First-principles data

Ta2FeO6 (P42/mnm, #136), (100) surface, slab thickness = 7.2 Å / PBEsol / largest on-site spin moment 3.510 Bohr magnetons
PbFe3Hf3Ge2 (P-62m, #189) / PBE (remark: doubtful: it includes the strain energy of another functional's geometry) / E_form -0.26 eV/atom
ordered Ge0.5Si0.5O2 (P-421m, #113), (001) surface, slab thickness = 5.6 Å / revPBE / calculated min. direct gap 3.061 eV
Pb2Sn2Te3Se (I4/mmm) / rev-vdW-DF2 (remark: doubtful: it includes the strain energy of another functional's geometry) / mixing enthalpy with respect to P4/mmm PbSnTe2 and P4/mmm PbSnSe2 21.74 meV per atom
TiZr2N3 (P-3m1, #164), (10-10) surface, slab thickness = 10.9 Å / PBE / DOS within ~0.2 eV of E_F 0.415 states/eV per atom
SrHfNi2Sb2 (R3m), neutral Sr vacancy, 24-atom cell / PBE / DOS within ~0.4 eV of E_F 0.256 states/eV per atom
B2 RuZr, neutral Ru vacancy, 32-site supercell, μ_Zr at the Zr-rich limit / MACE-MPA-0 (machine-learned potential) / ΔE_f 0.78 eV
ordered Hf0.5Ti0.5C (R-3m, #166), (10-10) surface, slab thickness = 3.7 Å / PET-OMat-S (machine-learned potential) / E_surf 2.74 J m-2
alpha-Sn (Fd-3m), As substituting for Sn, 1 in 32 / r²SCAN (remark: doubtful) / DOS within ~0.4 eV of E_F 0.121 states/eV per atom
ordered AlP0.75Sb0.25 (Amm2, #38) / PBEsol / average volume per atom 22.5 Å3/atom
Si2CO6 (C2, #5), N substitutional on O (site 1 of 3), 16.7% N doping / LDA / net spin magnetic moment per cell 1 Bohr magnetons / largest on-site spin moment 0.519 Bohr magnetons
AlInPSb (R3m, #160), neutral Sb vacancy, supercell size: 28 atoms, reference: pure elements / PBE / ΔE_f -0.11 eV
Si7C (P-43m, #215), N substitutional on C, 1 out of 4 / PET-MAD-S 1.6 (machine-learned potential) / energy of substitution -0.22 eV
ordered W0.5Mo0.5Se2 (P-1, #2), Sb substitutional on Mo, 1 out of 4 / MACE-MPA-0+D3(BJ) (machine-learned potential) / energy of substitution 3.64 eV
TiSiC2 (P63mc, #186) / PBEsol / a 3.170 Å / c-axis lattice parameter 10.64 Å
α-Hf / PET-OMat-S (machine-learned potential) / average volume per atom 22.4 Å3/atom [observed: volume 22.38 Å³/atom (diffraction)]
V2CaAs2 (P-3m1, #164), (11-20) surface, slab thickness = 5.9 Å / PBEsol (remark: doubtful: it includes the strain energy of another functional's geometry) / E_surf 1.15 J m-2
Mo3SSe3Te2, neutral Se vacancy (site 2 of 3) in a sheet, 27-atom cell, from the pure elements / PBE (remark: doubtful: it includes the strain energy of another functional's geometry) / ΔE_f 2.48 eV
yuanjiangite (SnAu) / PBE+D3(BJ) (remark: doubtful: it includes the strain energy of another functional's geometry) / E_form -0.18 eV/atom [observed: formation enthalpy -30.5 kJ/mol (hexagonal, 298 K)]
C (R-3m), neutral Li interstitial, 36-atom cell, from the pure elements / optB86b-vdW (remark: doubtful: it includes the strain energy of another functional's geometry) / ΔE_f -0.64 eV
NiCoMn2 (P4/mmm, #123), (110) surface, slab thickness = 6.1 Å / PW91 (remark: doubtful: it includes the strain energy of another functional's geometry) / E_surf 2.37 J m-2
NbTiSi4 (F222, #22), W substitutional on Nb, 1 out of 6 / PET-OMat-S (machine-learned potential) / energy of substitution 0.58 eV
WHfN2 (P-6m2, #187), (11-20) surface, slab thickness = 5.9 Å / PBEsol / vacuum work function 3.83 eV
zinc-blende GaP (F-43m), (110) surface, 11.7 Å film / PBE+D3 (remark: doubtful: it includes the strain energy of another functional's geometry) / E_surf 0.99 J m-2 [observed: surface energy 1.9 J/m² (zinc-blende, (110) face)]
CdBe3S2Te2 (R3m, #160), (11-20) surface, slab thickness = 7.8 Å / PBE / ionization potential (IP) 5.44 eV
Nb2WMoS8 (Cm), sheet, 1 layer / SevenNet-l3i5 (machine-learned potential) (remark: doubtful: it includes the strain energy of another functional's geometry) / E_form -0.93 eV/atom
RuZrN2 (R-3m, #166) / PBE / calculated E_gap 0.40 eV
ZnGaInO4 (R3m, #160), (11-20) surface, slab thickness = 5.0 Å / HSE06+D3(BJ)-ATM / calculated E_gap 2.56 eV [observed: bulk ZnGaInO4 (R-3m): band gap 3.27 eV (powder, optical gap)]
CaCuP (P63/mmc), (11-20) surface, 4.0 Å film / PBEsol / E_surf 1.19 J m-2
Mo2W (Cmmm, #65) / PBEsol / DOS within ~0.2 eV of E_F 0.564 states/eV per atom
HfSiC2 (R3m, #160), (11-20) surface, slab thickness = 8.2 Å / PBEsol / ionization potential (IP) 3.84 eV
ordered SnS1.5Te0.5 (P3m1, #156), Bi substitutional on Te, 1 out of 4 / PET-MAD-S 1.6 (machine-learned potential) (remark: doubtful: it includes the strain energy of another functional's geometry) / energy of substitution 0.30 eV